NaTaS<sub>3</sub> (#161) was studied in GGA-PBEsol, where its softest optical mode frequency at q = 0 (negative if unstable) equals 42.58 cm-1.
FeIr<sub>2</sub>Ni (#187) was studied in GGA-PBE, where its magnetization M equals 0.4 Bohr magnetons per atom.
Within GGA-PBEsol, Ti<sub>3</sub>PtSi<sub>4</sub> (#6) is found to have an average volume per atom of 15 Å^3/atom.
InAl3 (Cmmm) was studied in GGA-PBEsol, where its transverse wave speed c<sub>T</sub> in a polycrystalline solid equals 1.980 km s⁻¹ and its θ<sub>D</sub> from elastic constants equals 250.8 K.
Within MACE-MPA-0 (machine-learned potential), LuAlO<sub>3</sub> (#74) is found to have an average volume per atom of 10 Å^3/atom.
Within r2SCAN+rVV10, W<sub>3</sub>GeSi<sub>5</sub> (#8) is found to have an electronic density of states near the Fermi level (within about 0.2 eV) of 0.078 states/eV per atom.
zinc-blende GaAs (#216) was studied in PET-OMAD-S (machine-learned potential), where its shear modulus (VRH average) equals 37.44 GPa, its E<sub>VRH</sub> equals 93.90 GPa, its single-crystal elastic constant C11 equals 96.98 GPa, its single-crystal elastic constant C12 equals 46.94 GPa, its single-crystal elastic constant C44 equals 49.05 GPa and its Poisson's ratio (Hill) equals 0.254. Experimentally, GaAs (F-43m) has a shear modulus of 48.7 GPa, a Young's modulus of 120.4 GPa (zincblende, isotropic polycrystal average), a C11 of 118.8 GPa (zinc blende), a C12 of 56.6 GPa (298 K), a C44 of 59.5 GPa (zinc blende, single crystal, 300 K) and a Poisson's ratio of 0.244 (isotropic average of measured elastic constants).
TiSn3S4Se4 (P3m1) (+0.75% biaxial strain in the (0001) plane) was studied in PBE+D3(BJ), where its calculated smallest direct gap equals 0.353 eV.
HfZr<sub>2</sub>Nb<sub>2</sub>N<sub>5</sub> (#160) (+0.8% (0001) biaxial strain) was studied in GGA-PBE, where its average volume per atom equals 12 Å^3/atom.
TiSi4C5 (P3m1) was studied in GFN1-xTB (tight binding), where its average volume per atom equals 11 Å^3/atom.
Pb2HfTiO6 (Pmm2) was studied in r²SCAN, where its heat of formation equals -2.6 eV atom⁻¹.
Within r²SCAN, Pt5Se4 (P21/c) (-4.5% biaxial strain in the (001) plane) is found to have a longest Pt–neighbour distance in the first coordination sphere of 2.688 angstrom and a (001) out-of-plane strain of 4.660 %.
Within vdW-DF-cx, Ge<sub>2</sub>OF<sub>2</sub> (#12) (-0.5% (001) biaxial strain) is found to have an energy difference ΔE with respect to the unstrained lattice of 0.088 meV atom⁻¹ and a mean in-plane normal stress in the tension-positive convention of -0.197 GPa.
Within HSE06@PBE, ordered Ga<sub>0.75</sub>Al<sub>0.25</sub>N (#8) (uniaxial [001] strain of -1.5%) is found to have a calculated smallest direct gap of 3.735 eV. As measured, Ga0.75Al0.25N (alloy, P63mc) has a band gap of 3.95 eV (film, 106 nm, 300 K, spectroscopic ellipsometry).
Within r²SCAN, CdGeO3 (R-3c) (-2% biaxial strain in the (0001) plane) is found to have an average volume per atom of 10 Å^3/atom. Experiment gives unstrained CdGeO3 (C2/c) a volume of 12.98 Å³/atom (diffraction).
Within GW (G₀W₀@PBE), SnGe3Se4 (Pm) (+1.5% uniaxial strain along [010], other dimensions held) is found to have a calculated E<sub>g</sub> of 1.0 eV.